crystal, space group, system, measured, theory, remark, result
In2SiO, I-42d, -, -, TPSS, doubtful: it includes the strain energy of another functional's geometry, formation energy from the elements -0.35 eV atom⁻¹
Co6SrAs2, "P4/mmm, No. 123", -, -, PET-OMat-S (machine-learned potential), -, incompressibility 89 GPa
Mg2GeSiO6, "Cc, No. 9", +2.4% uniaxial strain along [001], -, GGA-PBEsol, -, E(ε) − E(0) 3.446 meV/atom; uniaxial stress σ (positive in tension) 4.594 GPa
InMo3Cr2V6, "Immm, No. 71", at 12 GPa, -, HSE, -, average volume per atom 13.2 A^3/atom
Ba2PbTe3, P-3m1, "+2% biaxial strain in the (0001) plane, other dimensions held", -, PBE0-1/3, -, theoretical direct band gap 3.242 eV
AuNb3, "Pm-3n, No. 223", -1.2% biaxial strain in the (001) plane, -, r²SCAN, -, density 11.32 g cm⁻³; avg. NN distance rNN 2.657 angstrom; shortest center-to-vertex distance in the Au coordination polyhedron 2.884 angstrom; first-shell Au bond distance (max.) 2.923 angstrom; (001) out-of-plane strain 0.819 %
MnCr2GeS6, R3, R3 order with 25% unlike pairs, -, r²SCAN, -, average volume per atom 17.9 A^3/atom
CdPt2Al, P4/mmm, -, -, MS-PBEl, -, average volume per atom 15.6 A^3/atom
PtUP2, "P4/nmm, No. 129", -, -, PET-OMat-S (machine-learned potential), -, formation energy from the elements -0.75 eV atom⁻¹
InAu2Ti3, "P4/mmm, No. 123", -, -, r²SCAN, doubtful, magnetization M 0.45 Bohr magnetons per atom
NiSc5, "C2/m, No. 12", at 4 GPa, -, BLYP, -, N(E) within ~0.2 eV of EF 1.300 states/eV per atom
ScMgSi6, "P4/mmm, No. 123", on the lattice of MgScGa6, -, LAK, -, N(E) within ~0.2 eV of EF 0.334 states/eV per atom
Zr3Ba4O10, "I4/mmm, No. 139", -, -, r²SCAN, -, average volume per atom 15.7 A^3/atom
C14H24N2NiO15P4, "C2/c, No. 15", +2% biaxial strain in the (001) plane, "unstrained C14H24N2NiO15P4 (C2/c): volume 9.56 Å³/atom (293 K, diffraction)", r2SCAN+rVV10, -, average volume per atom 9.3 A^3/atom
Pt9Fe7, "I4/mmm, No. 139", -, -, r²SCAN, not the ground state, N(E) within ~0.4 eV of EF 0.926 states/eV per atom; DOS spin polarization near EF -14.05 %; max. atomic spin moment ms 3.407 μB
NiGe4, P3121, -, -, GGA-PBEsol, -, average volume per atom 16.4 A^3/atom